r2SCAN+rVV10 run on Hg3Sb2P4 (P-43m) (remark: doubtful) finished: DOS near EF (about ±0.2 eV) = 0.141 states/eV per atom
revPBE+D3(BJ) run on Au3Cu2Ag3 (P-4m2) (remark: doubtful: the k-mesh, or the interpolation on it, may be too coarse) finished: DOS near EF (about ±0.2 eV) = 0.323 states/eV per atom
WC run on AgTe2Se (I4/mmm), uniaxially strained by -4.5% along [001] (remark: doubtful) finished: DOS near EF (about ±0.2 eV) = 0.505 states/eV per atom, strain energy Es = 17.40 meV per atom
GGA-PBEsol run on WNbMo2 (Imm2), same cell size and shape as TiNbMo2 finished: ⟨dNN⟩ = 2.715 angstrom, average W-site bond length (14 nearest neighbors) = 2.925 angstrom
WC run on PdInSn2 (P-3m1) finished: cell volume per atom = 24.1 Å³/atom
GGA-PBEsol run on Mg3ZnO4 (Pmm2) finished: maximum first-shell bond length around oxygen = 2.116 angstrom
GGA-PBE run on V6Ni11B4C (C2/m) finished: cell volume per atom = 10.3 Å³/atom
SevenNet-l3i5 (machine-learned potential) run on PtCuAl5 (Cm) finished: modulus of rigidity (Hill average) = 30.73 GPa, Hill Young's modulus EH = 84.53 GPa, isotropic Poisson ratio (VRH) = 0.375, longitudinal wave velocity of the polycrystalline aggregate = 5.021 km/s, S-wave velocity of the polycrystalline material = 2.243 km/s, elastic-constant Debye temperature TD = 303.6 K
MACE-MPA-0 (machine-learned potential) run on Pu2C3-type La2C3, uniaxially strained by -1% along [111] finished: cell volume per atom = 17.2 Å³/atom [lab value: unstrained La2C3 (I-43d): volume 17.14 Å³/atom (diffraction)]
TPSS run on TiFeO3 (R3c) finished: net magnetic moment μ = 0.80 μ_B/atom
GGA-PBE run on Si2GeO6 (C222), P = 10 GPa (remark: doubtful) finished: directionally averaged hole effective mass (harmonic mean) = 2.406 m_0
DFT-LDA run on InS (I4/mcm), uniaxially strained by -2.25% along [110] finished: cell volume per atom = 23.0 Å³/atom [lab value: unstrained InS (Pnnm): volume 23.29 Å³/atom (diffraction)]
PBE+U run on KNa4MnO4 (Pmn2_1) finished: maximum local spin moment = 3.760 Bohr magnetons
GFN1-xTB (tight binding) run on B4NP3 (Pmm2) finished: directionally averaged hole effective mass (harmonic mean) = 0.305 m_0, modulus of rigidity (Hill average) = 151.0 GPa, Hill Young's modulus EH = 357.6 GPa
PBE+U run on RbBaNiO3 (Cmce) finished: lattice constant a = 5.843 angstrom, lattice parameter b = 11.71 angstrom, cell length c = 12.88 angstrom
GGA-PBEsol run on SrTi3O6 (P4/mmm) (remark: doubtful) finished: maximum local spin moment = 1.060 Bohr magnetons